DFT results

Task: estimate the DFT-PBE result for the Br<sub>Se</sub> defect in a sheet of VSe<sub>2</sub> (7.14% Br substitution) (remark: doubtful).
Answer: largest on-site spin moment 1.127 μB

Q: What does DFT-r2SCAN give for PbRuSr<sub>2</sub>O<sub>6</sub> [#12]?
A: The largest on-site spin moment is 1.515 μB.

Q: What does DFT-r2SCAN give for the V<sub>Sr</sub><sup>×</sup> defect in cubic TiSrO<sub>3</sub> (supercell of 35 atoms)?
A: The largest on-site spin moment is 0.111 μB.

Task: estimate the DFT-PBEsol result for a sheet of CdMnBrCl3.
Answer: largest on-site spin moment 4.427 μB and ΔE<sub>mix</sub> vs. isostructural 2D CdMnCl<sub>4</sub> and 2D CdMnBr<sub>4</sub> 1.223 meV/atom

Q: What does DFT-PBEsol give for the Fe<sub>2</sub>SrO<sub>3</sub>(100) surface [#65] (3.8 Å slab)?
A: The largest on-site spin moment is 3.071 μB.

Task: estimate the SCAN result for Al<sub>2</sub>IrFe [#225].
Answer: largest on-site spin moment 0.168 μB

Task: estimate the DFT-r2SCAN result for the V<sub>Ge</sub><sup>×</sup> defect (site 1 of 2) in Ge<sub>3</sub>N<sub>4</sub> [#159] (supercell of 28 atoms) (remark: doubtful).
Answer: largest on-site spin moment 0.791 μB

Task: estimate the vdW-DF2 result for VBrCl [#8].
Answer: largest on-site spin moment 2.740 μB

Q: What does DFT (LDA) give for CrCaF<sub>4</sub> [#140]?
A: The largest on-site spin moment is 3.982 μB.

Q: What does AM05 give for NiO [#166]?
A: The largest on-site spin moment is 1.196 μB.
Measurements on NiO (R-3m) find an ordered moment of 2 μB (rhombohedral, for Ni, neutron diffraction).

Task: estimate the WC result for CrCuO<sub>2</sub> [#12].
Answer: largest on-site spin moment 2.667 μB
Experiment gives CrCuO2 (R-3m) an ordered moment of 2.8 μB (single crystal, for Cr, 5 K, neutron diffraction).

Task: estimate the DFT-PBE result for the V<sub>Cl</sub><sup>×</sup> defect (site 1 of 2) in ordered NaCl<sub>0.75</sub>Br<sub>0.25</sub> [#71] (32-atom supercell at -0.75% (100) epitaxial strain).
Answer: largest on-site spin moment 0.015 μB

Q: What does DFT-PBE give for CoLiF<sub>4</sub> [#14] (remark: not the ground state)?
A: The largest on-site spin moment is 3.115 μB.
In the lab, CoLiF4 (P21/c) shows an ordered moment of 3.62 μB (for Co, 2 K, neutron powder diffraction).

Task: estimate the HSE03 result for the (010) surface of TiTa2NbO8 [Imm2] (10.3 Å film) (remark: doubtful).
Answer: largest on-site spin moment 0.610 μB

Task: estimate the DFT (LDA) result for the Bi<sub>Sn</sub> defect in SnZnO<sub>3</sub> [#155] (1-in-8 replacement).
Answer: largest on-site spin moment 0.149 μB

Task: estimate the DFT-HSE06 result for the TaCrO<sub>4</sub>(110) surface [#109] (7.0 Å slab).
Answer: largest on-site spin moment 2.444 μB

Task: estimate the DFT-HSE06 result for GdScO3 [Pnma].
Answer: largest on-site spin moment 6.867 μB

Task: estimate the DFT-r2SCAN result for vacancy-ordered double perovskite MoCs<sub>2</sub>Cl<sub>6</sub>.
Answer: largest on-site spin moment 1.421 μB

Q: What does DFT-PBE give for a (0001) slab of CuMgO3 [R-3] (13.7 Å film)?
A: The largest on-site spin moment is 0.583 μB.

Task: estimate the DFT (LDA) result for a nanosheet of CrBr<sub>3</sub> [#148] (2-layer-thick film).
Answer: largest on-site spin moment 2.748 μB

Task: estimate the PW91 result for VTi<sub>2</sub>HfO<sub>8</sub> [#2].
Answer: largest on-site spin moment 0.889 μB

Q: What does DFT-PBE give for the V<sub>Si</sub><sup>×</sup> defect (site 6 of 12) in ordered Ge<sub>0.25</sub>Si<sub>0.75</sub> [#156] (supercell of 48 atoms)?
A: The largest on-site spin moment is 0.004 μB.

Task: estimate the PBE+D2 result for NiClBr [R3m].
Answer: largest on-site spin moment 1.429 μB

Task: estimate the DFT-PBEsol result for Rh<sub>2</sub>MnO<sub>4</sub> [#141].
Answer: largest on-site spin moment 4.161 μB